{"compound": "ScCoNi", "space_group": "Imma", "method": "r²SCAN", "mass density [g/cm3]": 6.66, "formation energy with respect to competing phases [meV atom⁻¹]": 35, "E_coh per atom [eV/atom]": 4.82, "density of states at the Fermi level [per eV per atom]": 0.72}
{"compound": "Zr2Al3", "space_group": "Fdd2", "measured": "density = 4.7 g/cm³ (X-ray density)", "method": "r²SCAN", "mass density [g/cm3]": 4.70, "formation energy with respect to competing phases [meV atom⁻¹]": 8, "E_coh per atom [eV/atom]": 5.00, "density of states at the Fermi level [per eV per atom]": 0.49}
{"compound": "Li2MoO4", "space_group": "Fd-3m", "method": "r²SCAN", "elastic shear modulus [GPa]": 40, "Young modulus [GPa]": 101}
{"compound": "B2 VRu", "measured": "volume = 13.37 Å³/atom (diffraction)", "method": "r2SCAN+rVV10", "mean atomic volume [Å³/atom]": 13.3}
{"compound": "CuAl2-type FeSn2", "measured": "volume = 18.92 Å³/atom (295 K, diffraction)", "method": "r²SCAN", "mean atomic volume [Å³/atom]": 19.2}
{"compound": "Rb6Ba3P4S16", "space_group": "P-42m", "system": "site: Ba1", "method": "r2SCAN+U ΔSCF", "Eu(II) luminescence Stokes shift [eV]": 0.61}
{"compound": "Na3Sc(BO3)2", "space_group": "P21/c", "method": "r²SCAN", "net magnetization [μ_B/atom]": 0.00}
{"compound": "Zn3S2F2", "space_group": "I-4m2", "method": "r²SCAN", "mass density [g/cm3]": 4.20, "formation energy with respect to competing phases [meV atom⁻¹]": 32, "E_coh per atom [eV/atom]": 3.37}
{"compound": "Cd knock-out event in GaP at −2.2% lattice strain", "method": "GGA-PBEsol", "E_FP [eV]": 4.32}
{"compound": "Cs3Cu4Se4", "space_group": "P2/m", "system": "(10-2) surface plane", "method": "GGA-PBE", "surface energy σ [J/m²]": 0.18}
{"compound": "NaZnAsO4", "space_group": "P63", "method": "HSE06+D3", "calculated bandgap [eV]": 5.11}
{"compound": "Rh3Ga2Ge5", "space_group": "I4/mmm", "method": "r²SCAN", "mean atomic volume [Å³/atom]": 16.3}
{"compound": "YRuAl", "space_group": "Cmcm", "method": "r²SCAN", "mean atomic volume [Å³/atom]": 18.3}
{"compound": "YCuIn", "space_group": "P-62m", "system": "(11-21) surface plane", "method": "learned potential, on a structure that it relaxed and DFT didn't", "MLIP adsorption energy of N (MLIP-relaxed structure, no DFT relaxation) [eV]": -1.85}
{"compound": "vacancy-ordered double perovskite Cs2PdBr6", "space_group": "Fm-3m", "system": "(111) surface plane, against: TiO2", "method": "band alignment (HSE06, as a correction to r2SCAN+rVV10)", "HSE06 electron injection barrier from rutile TiO2 at the most stable facet [eV]": -0.35, "HSE06 hole injection barrier from rutile TiO2 [eV]": -1.56, "limiting carrier injection barrier from rutile TiO2 (HSE06) [eV]": -1.56}
{"compound": "Ru (10-12) twin with two B", "method": "VASP (PBEsol)", "specific grain-boundary energy [J/m²]": -0.478, "work of separation [J/m²]": 5.62, "solute embrittlement potency (EP) [eV per solute]": 0.741}
{"compound": "threefold-coordinated oxygen vacancy adjacent to Mg in polar HfO2 at Δμ(O) = −3.9 eV", "method": "VASP (PBEsol, Makov-Payne)", "optical depth of the first trapped electron [eV]": 2.10, "binding energy (BE) [eV]": 1.67}
{"compound": "Na2PdAs2", "space_group": "Cmcm", "method": "r²SCAN", "calculated bandgap [eV]": 0.37}
{"compound": "LaMgNi4", "space_group": "F-43m", "method": "r²SCAN", "mean atomic volume [Å³/atom]": 14.7}
{"compound": "LiRhBi", "space_group": "F-43m", "system": "(110) surface", "method": "r2SCAN+rVV10", "E_vac − E_F [eV]": 3.87}
{"compound": "GaSbO4", "space_group": "Cmmm", "measured": "GaSbO4 (rutile, P42/mnm): density = 6.54 g/cm³", "method": "optB86b-vdW", "mass density [g/cm3]": 6.40, "formation energy with respect to competing phases [meV atom⁻¹]": -90}
{"compound": "MgMoO3", "space_group": "C2/m", "method": "r²SCAN", "mean atomic volume [Å³/atom]": 10.6}
{"compound": "NbSe2Cl2", "space_group": "P-1", "method": "HSE06+D3", "ΔH_f [eV/atom]": -1.08}
{"compound": "Rh2Pt2Au", "space_group": "I4/mmm", "method": "r²SCAN", "ΔH_f [eV/atom]": 0.01}
{"compound": "Ra2TeSe", "space_group": "R-3m", "method": "r2SCAN+rVV10", "net magnetization [μ_B/atom]": 0.00}
{"compound": "SrRh2B2", "space_group": "Fddd", "method": "r²SCAN", "mass density [g/cm3]": 6.94, "formation energy with respect to competing phases [meV atom⁻¹]": -38, "E_coh per atom [eV/atom]": 5.66, "density of states at the Fermi level [per eV per atom]": 0.18}
{"compound": "GeSi10N12", "space_group": "I-43m", "method": "r²SCAN", "elastic shear modulus [GPa]": 120, "Young modulus [GPa]": 299}
{"compound": "Ba8Ge8H3", "space_group": "Pm", "method": "r2SCAN+rVV10", "net magnetization [μ_B/atom]": 0.00}
{"compound": "LaThPbSb", "space_group": "Pmm2", "method": "GGA-PBEsol", "mass density [g/cm3]": 8.81, "density of states at the Fermi level [per eV per atom]": 0.31}
{"compound": "Ba2BiSbO6", "space_group": "R-3", "method": "r²SCAN", "ΔH_f [eV/atom]": -2.23}
{"compound": "ThTaN3", "space_group": "R3c", "method": "r²SCAN", "mean atomic volume [Å³/atom]": 13.3}
{"compound": "C11H9O10", "space_group": "P-3", "method": "PBE0", "ΔH_f [eV/atom]": -0.74}